First-principles data

compound, symmetry, system, theory, computed band gap [eV], lab value
trigonal LaYO3 (lanthanum yttrium oxide), "P3m1, #156", lattice parameters set to LaScO3 values, DFT (PBE), 4.17, -
trigonal GeSi7C8, "P3m1, #156", "[1-100], [0001] shear strain component = +2.25%", GFN1-xTB (tight binding), 2.47, -
WMoSSe3, P3m1, -1% uniaxial strain along [11-20], DFT-LDA, 0.70, -
orthorhombic SnGeSi2O8, "Pmmm, #47", +2.4% uniaxial strain parallel to [010], HSE06@PBE, 4.10, -
monoclinic RbOH (rubidium hydroxide), "P21/m, #11", +1.5% biaxial (010) strain at constant perpendicular cell length, GW (G0W0@PBE), 5.71, -
CsPbBrCl2 perovskite, "P4/mmm, #123", -, GW (G0W0@PBE), 2.71, "CsPbBrCl2 (alloy, Pnma): band gap 2.88 eV"
trigonal Ge5Si3, "P3m1, #156", +1.6% axial strain along [1-100] at fixed cross-section, PBE0, 1.52, -
cubic Al4PN3, "P-43m, #215", -, revPBE+D3(BJ), 0.00, -